| compound | symmetry | case | method | remark | result | measured |
|---|---|---|---|---|---|---|
| α-LiAlO2 | R-3m | (11-20) surface, 8.5 Å film | DFT (PBEsol) | doubtful: it includes the strain energy of another functional's geometry | surface energy γ 2.15 J m⁻² | - |
| ordered InP₀.₂₅As₀.₇₅ | Amm2 | - | DFT (PBEsol) | - | a-axis lattice constant 4.271 Å; b-axis length 8.546 Å; cell parameter along the c axis 12.07 Å | - |
| ordered W₀.₅Mo₀.₅ (010) surface | Pmm2 | film thickness 20.0 Å | DFT (PBEsol) | - | mean nearest-neighbour distance 2.688 Å; film thickness (nucleus to nucleus) 17.67 Å; separation of the closest pair of atoms 2.642 Å | - |
| zirconium titanium nitride (ZrTi₂N₃) | P3̄m1 | Nb replacing Zr, x_Nb = 25% | r2SCAN+rVV10 | - | DOS within ~0.4 eV of EF 0.401 states/eV per atom | - |
| Pt-Cu-Al compound Pt₃CuAl₈ | Cmmm | Ga replacing Al (next to 4 Pt), 1 out of 16 | optB88-vdW | - | DOS within ~0.4 eV of EF 0.366 states/eV per atom | - |
| zirconium aluminum carbide (Zr₅Al₂C₃) | R3̄m | B replacing C (site 1 of 2), 1 out of 9 | r2SCAN meta-GGA | - | a-axis lattice constant 3.340 Å; cell parameter along the c axis 51.90 Å; doped-site bond distance d_avg, averaged over the 6 nearest neighbours 2.368 Å; relative change in volume per atom 0.939 % | - |
| manganese aluminum boride MAB phase (100) surface | Cmmm | film thickness 4.3 Å | DFT (PBEsol) | - | work function φ 4.64 eV | - |
| ordered Sc₀.₂₅Ga₀.₅Al₀.₂₅N | P4̄2m | neutral Al-on-Ga antisite, pure-element reservoirs, 32-atom supercell | revTPSS | doubtful: it includes the strain energy of another functional's geometry | formation energy -1.84 eV | - |
| palladium (001) surface | Fm3̄m | film thickness 5.9 Å | EAM (force field) | - | surface energy γ 1.36 J m⁻² | Pd (fcc, Fm-3m): mean surface energy = 2.1 J/m² |
| w-boron nitride (112̄0) surface | P6₃mc | film thickness 3.8 Å | r2SCAN meta-GGA | - | electron affinity 3.76 eV | BN (cubic, F-43m): electron affinity = -0.3 eV |
| ordered Sn₀.₀₆₂₅Ge₀.₀₆₂₅Si₀.₈₇₅ | P4̄2m | neutral Ge-on-Si antisite (site 4 of 5), 32-atom simulation cell | DFT (PBEsol) | - | mean radial displacement of the defect's first coordination shell (positive outward) 0.037 Å; maximum host-atom displacement 0.038 Å | - |
| MgVAsO6 | Cm | - | PET-OMat-S (machine-learned potential) | doubtful: the cell and its end members may not have kept one structure | mixing enthalpy with respect to C2/m MgV₂O₆ and C2/m MgAs₂O₆ -12.54 meV/atom | - |
| ordered YGa₀.₅Al₀.₅O₃ | R3 | - | HSE06@PBE | - | theoretical maximum gap around the Fermi energy 6.170 eV; theoretical electronic gap between occupied and empty levels 6.170 eV | - |
| Mo₂WS₃Se₃ | - | free-standing 2D crystal | HSEsol | doubtful: it includes the strain energy of another functional's geometry | mixing energy relative to isostructural WSSe and MoSSe sheets -1.939 meV/atom | - |
| sodium gold lead germanide (Na₂Au₂PbGe) | Cm | (010) facet, film thickness 4.6 Å | PET-OMat-S (machine-learned potential) | - | surface energy γ 0.37 J m⁻² | - |
| BiSbSeTe₂ | C2/m | free-standing 2D crystal, 1 layer thick | HSE06@PBE | - | electron affinity 4.13 eV | - |
| GeSi5N8 | Pm | neutral N vacancy (site 5 of 8), 28-atom cell | DFT (PBEsol) | - | mean radial displacement of the defect's first coordination shell (positive outward) -0.089 Å; maximum host-atom displacement 0.175 Å | - |
| ordered Ba₃Si₀.₅Ge₀.₅O₅ | I4̄2m | - | DFT-LDA | - | effective mass of electrons 0.44 mₑ | - |
| 2H-tin disulfide | - | free-standing 2D crystal, 4L | PBE+D3(BJ) | - | energy of cleavage 0.33 J m⁻² | - |
| rock-salt titanium carbide (001) surface | Fm3̄m | film thickness 8.6 Å | BLYP | - | surface energy γ 1.27 J m⁻² | TiC (Fm-3m): mean surface energy = 1.19 J/m² (face) |
| InAlPSb | R3m | (11-20) surface, 8.4 Å film | RPBE | doubtful: it includes the strain energy of another functional's geometry | surface energy γ 0.18 J m⁻² | - |
| In2GaP2As | Imm2 | (010) surface, 12.3 Å film | DFT (PBEsol) | - | theoretical minimum direct band gap 0.886 eV | - |
| platinum palladium silicide (Pt₃PdSi₄) | Pm | neutral Pt-site vacancy (site 1 of 3), pure-element reservoirs, 32-atom supercell | PET-OMat-S (machine-learned potential) | - | formation energy 1.83 eV | - |
| trigonal tellurium | P3₁21 | neutral Te vacancy, pure-element reservoirs, 27-atom supercell | r2SCAN+rVV10 | doubtful: it includes the strain energy of another functional's geometry | formation energy 0.64 eV | Te (P3121): vacancy formation energy = 0.8 eV (single crystal, approximate, from quenched-in acceptor concentration attributed to vacancies, quenching) |
| ordered Mg₃Ga₀.₅Al₁.₅O₆ | Cm | - | DFT (PBE) | - | mass density 3.364 g/cm³; mean nearest-neighbour distance 1.943 Å; a-axis lattice constant 27.37 Å; b-axis length 3.193 Å; cell parameter along the c axis 5.532 Å; conventional unit cell angle β 93.86 degrees | - |
| indium aluminum arsenide (In₅AlAs₆) | P1 | neutral As-site vacancy (site 3 of 6), pure-element reservoirs, 36-atom supercell | PET-MAD-S 1.6 (machine-learned potential) | - | formation energy 2.96 eV | - |
| niobium vanadium nitride (NbVN₂) | P3m1 | - | DFT (PBEsol) | - | V/N 11.6 A^3/atom | - |
| rock-salt ZrN | Fm-3m | (001) surface, 15.9 Å film | r2SCAN meta-GGA | doubtful | work function φ 2.07 eV | ZrN (Fm-3m): work function = 3.9 eV |
| ordered Sc₀.₅In₀.₅N (110) surface | P4/mmm | film thickness 9.1 Å | SevenNet-0 (machine-learned potential) | - | surface energy γ 0.77 J m⁻² | - |
| SrCuSb | P63/mmc | - | r2SCAN meta-GGA | - | a-axis lattice constant 4.513 Å; cell parameter along the c axis 8.897 Å | a = 4.527, c = 8.749 Å (295 K, powder XRD) |
| ordered K₀.₂₅Rb₀.₇₅NaTe | P4̄3m | - | SevenNet-0+D3(BJ) (machine-learned potential) | doubtful: the cell and its end members may not have kept one structure | mixing enthalpy with respect to F4̄3m RbNaTe and F4̄3m KNaTe 0.476 meV/atom | - |
| Nb2Mo3 | C2/m | (110) surface, 12.7 Å film | PET-OMat-S (machine-learned potential) | - | surface energy γ 2.73 J m⁻² | - |